{"compound": "HfO2", "space_group": "P42/nmc", "system": "(100) surface, 5.4 Å film", "method": "GGA-PBE", "calculated lowest direct bandgap [eV]": 2.543, "lab value": "bulk HfO2 (monoclinic, P21/c): smallest direct gap 5.61 eV (powder, 300 K, diffuse reflectance)"}
{"compound": "L12 LiAl3(1 1 1)", "system": "4.6 Å film", "method": "MACE-MPA-0 (machine-learned potential)", "surface energy σ [J/m²]": 0.65}
{"compound": "D03 Mg3La(1 1 0)", "system": "10.5 Å film", "method": "GGA-PBE", "D(E) averaged from about 0.2 eV below to about 0.2 eV above E_F [states/eV per atom]": 0.727}
{"compound": "Zr2S2SeTe", "space_group": "Pm", "system": "two-dimensional (2D) nanosheet, 3 layers", "method": "LDA", "remark": "doubtful", "D(E) averaged from about 0.2 eV below to about 0.2 eV above E_F [states/eV per atom]": 0.144}
{"compound": "FeSbO4", "space_group": "Cmmm", "system": "F substituting for O (next to 1 Fe and 2 Sb), 1 in 16", "method": "GGA-PBEsol", "remark": "doubtful", "total magnetization of the cell [μ_B]": 0.016, "largest local magnetic moment (spin contribution) [μ_B]": 3.663}
{"compound": "Al4N3F3", "space_group": "C2", "system": "(100) surface, 12.3 Å film", "method": "HSE06@PBE", "electron affinity χ [eV]": 2.86}
{"compound": "tetragonal PbTiO3", "space_group": "P4mm", "system": "neutral Pb-on-Ti antisite, 30-atom cell", "method": "GGA-PBEsol", "average displacement of first-nearest-neighbor atoms away from the defect site [Å]": 0.153, "largest displacement of a host atom [Å]": 0.237}
{"compound": "Y2ScGaN4(11-20)", "space_group": "R3m", "system": "8.2 Å film", "method": "GGA-PBE", "electron affinity χ [eV]": 2.44}
{"compound": "SnGe5Se6", "space_group": "Pm", "method": "LDA", "calculated gap between the highest occupied and lowest unoccupied levels [eV]": 0.169}
{"compound": "NaMo3Se3(0001)", "space_group": "P63/m", "system": "4.5 Å film", "method": "GGA-PBE", "electron affinity χ [eV]": 4.25}
{"compound": "SrPd2AsP", "space_group": "I4mm", "system": "neutral As-on-P antisite, 25-atom cell, from the pure elements", "method": "GGA-PBEsol", "formation energy [eV]": 0.19}
{"compound": "InGa4As5(1 0 0)", "space_group": "Imm2", "system": "6.2 Å film", "method": "WC", "ionization energy [eV]": 5.05}
{"compound": "silver subfluoride (Ag2F)", "space_group": "P-3m1", "system": "(11-20) slab, 6.1 Å film", "method": "MACE-MPA-0 (machine-learned potential)", "surface energy σ [J/m²]": 0.65}
{"compound": "cubic Co3O4", "system": "neutral vacant O site, 28-atom cell, O-rich", "method": "GGA-PBEsol", "remark": "not the ground state", "formation energy [eV]": 3.59}
{"compound": "wurtzite GaP", "space_group": "P63mc", "method": "PBE+D3(BJ)", "calculated lowest direct bandgap [eV]": 1.331, "lab value": "GaP (P63mc): band gap 2.19 eV (nanostructure, film, 10 K, photoluminescence excitation)"}
{"compound": "AlIn5P5As", "space_group": "P1", "method": "PBE+D3(BJ)", "remark": "doubtful: it includes the strain energy of another functional's geometry", "formation energy per atom [eV per atom]": -0.23}
{"compound": "Ag2GaVTe4", "space_group": "I-4", "system": "neutral vacant Ag site (site 2 of 2), 32-atom cell, from the pure elements", "method": "LDA", "formation energy [eV]": 0.11}
{"compound": "Ga2SeS", "system": "sheet", "method": "GGA-PBE", "electron affinity χ [eV]": 3.98}
{"compound": "rhombohedral BaTiO3", "space_group": "R3m", "method": "LDA", "cell volume per atom [Å^3/atom]": 12.4, "lab value": "volume 12.83 Å³/atom (diffraction)"}
{"compound": "Pd", "space_group": "Fm-3m", "system": "Au substituting for Pd, 1 in 27", "method": "GGA-PBEsol", "remark": "doubtful", "D(E) averaged from about 0.4 eV below to about 0.4 eV above E_F [states/eV per atom]": 1.525}
{"compound": "Zr3Si3N8", "space_group": "Pm", "method": "MACE-MPA-0 (machine-learned potential)", "cell volume per atom [Å^3/atom]": 13.9}
{"compound": "Co3NiSi8", "space_group": "I4/mmm", "system": "neutral vacant Co site (site 1 of 2), 24-atom cell", "method": "rev-vdW-DF2", "D(E) averaged from about 0.4 eV below to about 0.4 eV above E_F [states/eV per atom]": 0.281}
{"compound": "AuCu I(1 1 0)", "system": "4.0 Å film", "method": "GGA-PBE", "remark": "doubtful: it includes the strain energy of another functional's geometry", "surface energy σ [J/m²]": 1.33}
{"compound": "alpha-Fe(1 1 1)", "system": "7.4 Å film", "method": "GGA-PBE", "nearest-neighbor distance averaged over all atoms [Å]": 2.396, "slab thickness between the outermost nuclei [Å]": 6.378, "minimum interatomic distance [Å]": 2.369}
{"compound": "NiAs-type PtSb(11-20)", "system": "6.3 Å film", "method": "GGA-PBE", "work function Φ [eV]": 4.73}
{"compound": "MgCu3(11-20)", "space_group": "R-3m", "system": "4.1 Å film", "method": "revPBE", "work function Φ [eV]": 3.17}
{"compound": "MgScGaO4", "space_group": "R3m", "system": "neutral vacant O site (next to 1 Ga and 3 Sc), 28-atom cell", "method": "GGA-PBEsol", "average displacement of first-nearest-neighbor atoms away from the defect site [Å]": -0.123, "largest displacement of a host atom [Å]": 0.886}
{"compound": "Cd4SSeTe2", "space_group": "R3m", "system": "neutral S-on-Se antisite, 32-atom cell, from the pure elements", "method": "PET-OMAD-S (machine-learned potential)", "formation energy [eV]": -0.04}
{"compound": "Cd5STe4", "space_group": "Cm", "system": "Bi at the Te position (site 1 of 4), 1 in 12", "method": "r²SCAN", "ΔE_sub [eV]": 2.09}
{"compound": "PtTe(11-20)", "space_group": "R-3m", "system": "7.9 Å film", "method": "LDA", "work function Φ [eV]": 5.08}
{"compound": "Mn3Fe2RuAs3", "space_group": "Amm2", "method": "r²SCAN", "remark": "doubtful: it includes the strain energy of another functional's geometry", "formation energy per atom [eV per atom]": -0.29}
{"compound": "θ-CuGa2(0 0 1)", "system": "5.8 Å film", "method": "LDA", "work function Φ [eV]": 4.71}